[HSE06] MgGe₃O₄, 2D sheet: calculated band gap = 3.18 eV
[HSE06] Sc2TaNbO8 (Cmmm): calculated band gap = 3.73 eV
[PBEsol] chalcopyrite zinc silicon arsenide, (1 1 0) surface, 4.0-Å-thick slab: calculated band gap = 1.17 eV [observed: bulk ZnSiAs2 (I-42d): band gap = 1.7 eV]
[PBEsol] Ga3Al2AsSb4 (Imm2), (100) surface, 4.3 Å film: calculated band gap = 0.77 eV
[r2SCAN] monoclinic Ru₂GaP (P2₁) (remark: doubtful: so small a gap may close between the k-points): calculated band gap = 0.04 eV
[PBEsol] tetragonal NbRuCoAl (P4mm), (1 1 0) surface, 4.3-Å-thick slab: calculated band gap = 0.00 eV
[PBEsol] rhombohedral Ag₂TaNbO₆ (R3̄): calculated band gap = 1.37 eV
[LDA] hexagonal Ti₃Pt₃GeSi₂ (P6̄2m): calculated band gap = 0.00 eV
[LDA] HfSnGe2O8 (I-4): calculated band gap = 2.30 eV
[HSE06] rhombohedral BiSbSe₃ (R3m), 2D sheet, 2-layer slab: calculated band gap = 0.69 eV
[r2SCAN] trigonal Rb₂LiRhCl₆ (P3̄m1): calculated band gap = 2.04 eV
[PBE0@PBE] orthorhombic Na₄SeSO₈ (F222): calculated band gap = 6.27 eV
[HSE06@PBE] ZnSe (zinc(II) selenide), (1 1 0) surface, 8.0-Å-thick slab: calculated band gap = 2.87 eV [observed: bulk ZnSe (F-43m): band gap = 2.58 eV (298 K, direct)]
[HSEsol] monoclinic Al₂InP₂As (Cm): calculated band gap = 1.99 eV
[PBE+D3(BJ)] In2GaP2As (Imm2), (010) surface, 4.2 Å film: calculated band gap = 1.17 eV
[r²SCAN+rVV10] orthorhombic Zn₂Ni₂TiSiO₈ (Imm2): calculated band gap = 2.43 eV
[PBE] hexagonal Mg₃SeTe₂ (P6₃mc), (101̄0) surface, 3.9-Å-thick slab: calculated band gap = 2.64 eV
[r2SCAN] MoSi2-type Hf₂Cu (I4/mmm): calculated band gap = 0.00 eV
[r2SCAN] SnPbS2 (P4/mmm), (110) surface, 11.7 Å film: calculated band gap = 1.27 eV [observed: bulk SnPbS2 (Pnma): optical gap = 1.05 eV]
[PBE] tetragonal WMnAs (P4/nmm), (1 0 0) surface, 5.7-Å-thick slab (remark: doubtful): calculated band gap = 0.00 eV
[HSEsol] wurtzite aluminium phosphide: calculated band gap = 2.59 eV [observed: AlP (zincblende, F-43m): band gap = 2.45 eV (298 K, indirect)]
[B3LYP] monoclinic In₂Ga₂AlP₄As (Cm): calculated band gap = 2.18 eV
[PBEsol] Ta2MoC3 (C2/m): calculated band gap = 0.00 eV
[HSE06+D4] monoclinic CaMg₂AsN (C2/m): calculated band gap = 1.24 eV